Simulation summary

We ran PBE+D3(BJ) on InAlTe₂ in P6̄m2 and found that its V/N is 32.6 Å³/atom. When ZrHfC₂ in R3̄m is calculated with r²SCAN, the V/N is 12.8 Å³/atom. We ran PBEsol on SiGeO₄ in C222₁ and found that its V/N is 14.6 Å³/atom. We ran PBEsol on Ni₂TlSe₂ in I4/mmm and found that its V/N is 19.1 Å³/atom. Experimentally, it has a volume of 20.28 Å³/atom (diffraction).